Computed values

[HSE06] YFe2BSi (100) surface (I4mm), 3.7 Å thin film: calculated band gap = 0.00 eV
[SCAN] Ta2CN (P-3m1), neutral Ta monovacancy (next to 3 C and 3 N), periodic cell with 32 atoms: density of states within about 0.4 eV of the Fermi level = 0.397 states/eV per atom
[HSE06] MnTe2 (Cmcm), Nb substitutional on Mn, 1 out of 8 (remark: doubtful: it includes the strain energy of another functional's geometry): substitution energy = -0.15 eV
[LDA] Ta4B3Sn (P63/mmc), neutral Sn-on-Ta antisite (6-fold site), 48-atom cell: density of states within about 0.4 eV of the Fermi level = 0.289 states/eV per atom
[r2SCAN] In6PAsSb4 (P1), Sn substitutional on Sb (site 3 of 4), 1 out of 8: lattice constant a = 4.416 Å, lattice constant b = 7.448 Å, lattice constant c = 11.98 Å, mean distance from the doped site to its 4 nearest neighbours = 2.801 Å, change in volume per atom = -0.302 %
[HISS] Mn3Ge (P6_3/mmc): density of states within about 0.4 eV of the Fermi level = 0.425 states/eV per atom, spin polarisation near the Fermi level = -48.66 %, largest spin moment on one atom = 4.412 μB; vs experimental value: ordered moment = 2.5 μB (for Mn, roughly, at 100 K, by neutron diffraction, on a powder)
[HSE12s] MgYAl (10-10) surface (P-62m), 6.3 Å thin film: calculated band gap = 0.00 eV
[HSE06] L12 NbRu3, vanadium substitutional on Nb, 1 out of 8: substitution energy = 0.41 eV